PW91 run on O6PbSnSrZr in Pm, #6, cell parameters taken from SrPbZrTiO6 finished: calculated band gap Eg = 2.92 eV
r2SCAN run on ordered Al0.2Sc0.8N in I4/m, #87 finished: calculated band gap Eg = 0.68 eV
HSE06 run on hafnium oxide HfO2 in P4_2/nmc, #137, 2 GPa finished: calculated band gap Eg = 6.19 eV; vs lab value: HfO2 (amorphous) at ambient pressure: band gap = 5.7 eV (electron energy loss spectroscopy)
GW (G0W0@PBE) run on rock salt PbSe finished: calculated band gap Eg = 0.60 eV; vs lab value: band gap = 0.27 eV (halite)
SCAN run on intermetallic Cu4InBi in P-6m2, #187, cell parameters taken from Co4InBi finished: calculated band gap Eg = 0.00 eV
PBE run on magnesium zinc oxide MgZn2O3 in P6_3mc, #186, +2.4% axial strain in the [1-100] direction finished: calculated band gap Eg = 1.52 eV; vs lab value: MgZn2O3 (alloy, P63mc): band gap = 3.99 eV (film, optical transmission)
HSE06@PBE run on InGa5P3As3 in Cm, -2.25% biaxial strain in the (001) plane finished: calculated band gap Eg = 1.48 eV
r2SCAN run on ordered MgIn0.5Ga1.5O4 in R-3m, #166, -1.6% equibiaxial strain in (0001) finished: calculated band gap Eg = 3.48 eV